First-principles data

| crystal | symmetry | theory | remark | formation energy [eV per atom] | experiment |
|---|---|---|---|---|---|
| Cs₂SrZn₂Se₄ (cesium strontium zinc selenide) | C2/m | MACE-MPA-0+D3(BJ) (machine-learned potential) | - | -1.23 | - |
| OsHBr₆ | C2/m | r2SCAN+D3(BJ) | - | -0.41 | - |
| NbCoP (niobium cobalt phosphide) | Pnma | r2SCAN | - | -0.89 | - |
| ordered MoSSe₀.₅Te₀.₅ | Pm | rVV10 | - | -0.66 | - |
| Y-Pt-In compound Y₃PtIn₅ | P-62m | r2SCAN | - | -0.80 | - |
| B₆P₅N | P-62m | r2SCAN+rVV10 | - | -0.14 | - |
| ordered LiIn₂BiSe₀.₅S₁.₅ | C2 | HSE06 | - | -0.62 | - |
| Zr₄N₄At₃I | Fmm2 | rev-vdW-DF2 | - | -1.55 | - |
| ordered Cd₀.₈Hg₀.₂Se₀.₄Te₀.₆ | R3m | PET-OMat-S (machine-learned potential) | - | -0.44 | - |
| Cs₂ZnSnTe₃Se | Cm | GAM | - | -0.61 | - |
| Ta-Ga compound Ta₅Ga₃ | I4/mcm | rev-vdW-DF2 | doubtful: it includes the strain energy of another functional's geometry | -0.24 | formation enthalpy -226.4 kJ/mol (powder, direct synthesis calorimetry at 1373 K) |
| Mn₂ZrWO₈ (manganese zirconium tungsten oxide) | Cmmm | r2SCAN+rVV10 | not the ground state | -2.57 | - |
| Hg2Zn5Cd3S2Te8 | P1 | GAM | - | -0.31 | - |
| Zr-Zn-In compound Zr₂ZnIn | P4/mmm | r2SCAN | - | -0.35 | - |
| ordered CdSe₀.₆Te₀.₄ | Imm2 | PBEsol | - | -0.48 | - |
| Al₅NP₃As | Imm2 | HSE06 | doubtful: it includes the strain energy of another functional's geometry | -0.69 | - |